formula; space group; system; lab value; theory; result
monoclinic ordered Ga₁.₅Al₀.₅O₃; No. 8; neutral Ga_{Al} center, 40-atom cell; Ga1.5Al0.5O3 (alloy, monoclinic beta, C2/m): band gap = 5.15 eV (film, XPS energy loss onset); HSE06@PBE; "calculated widest DOS gap near the Fermi level EF 4.438 eV; calculated ε(lowest unoccupied) − ε(highest occupied) 4.438 eV"
KSbO2; C2/c; (001) surface, 9.2 Å film; -; HSE06; calculated direct band gap 3.026 eV
elemental silicon(111) surface; -; 6.3 Å film, hydrogen-capped; -; r²SCAN; valence band maximum below the vacuum level 5.06 eV
orthorhombic titanium tantalum niobium carbide TiTaNbC₃(010) surface; No. 44; 4.4 Å film; -; rev-vdW-DF2; D(E) averaged from about 0.2 eV below to about 0.2 eV above EF 0.456 states/eV per atom
tetragonal carbon; No. 141; B_{C} center, under -1% of biaxial strain in the (001) plane, 1.85% B; -; PBEsol; "unit-cell edge length a 2.490 Å; lattice constant c 3.569 Å; average bond length at the dopant site (4 nearest neighbors) 1.570 Å; per-atom volume change ΔV/V0 0.275 %"
Co6Pd; C2/m; -; -; PBEsol; "D(E) averaged from about 0.2 eV below to about 0.2 eV above EF 1.029 states/eV per atom; DOS spin polarization near EF -74.31 %; max. atomic spin moment ms 1.802 μB"
monoclinic Si₄N₄SeO; No. 8; neutral Nᵢ center, 30-atom cell, from the pure elements; -; PBEsol; energy of formation 3.94 eV
trigonal zinc tin nitride(112̄0) surface; No. 156; 3.4 Å film; -; r²SCAN; EA 4.54 eV